| formula | space group | case | method | remark | result | measured |
|---|---|---|---|---|---|---|
| ordered Sn0.5Ge0.5Se2 | - | atomically thin sheet, on the lattice of SnGeS4 | DFT (PBEsol) | - | vacuum work function 5.17 eV | - |
| rhombohedral ordered Ge0.9Si0.1 | R3m | +1.2% biaxial strain in the (0001) plane | DFT-LDA | - | a-axis length 4.008 Å; unit-cell parameter c 48.22 Å; density 5.062 g/cm³; nearest-neighbor distance averaged over all atoms 2.427 Å; shortest bond length from Ge to its first coordination sphere 2.386 Å; longest center-to-vertex distance in the Ge coordination polyhedron 2.448 Å | - |
| SnGeSi2O8 | Pmmm | - | DFT (PBEsol) | - | calculated smallest direct gap 2.107 eV | - |
| rutile-type silica | - | - | DFT (PBEsol) | - | a-axis length 4.195 Å; unit-cell parameter c 2.678 Å; density 4.234 g/cm³; nearest-neighbor distance averaged over all atoms 1.766 Å | a = 4.18, c = 2.668 Å (rutile type, single crystal, single-crystal XRD), density 4.3 g/cm³ (stishovite, approximate) |
| monoclinic Ba4Cu2O3Se3 | Cm | on the lattice of Ba4Cu2O3S3 | HSEsol | - | calculated band gap 0.80 eV | - |
| AuCu3-type YSn3 | - | - | r2SCAN meta-GGA | doubtful | average v_F 7.779 10⁵ m/s | - |
| tetragonal LaBiSc2O6 | I-42m | - | DFT-LDA | - | calculated smallest direct gap 2.241 eV | - |
| rhombohedral SnHf5N8 | R-3m | -2% biaxial strain in the (0001) plane | DFT (PBE) | - | cell volume per atom 13.1 A^3/atom | - |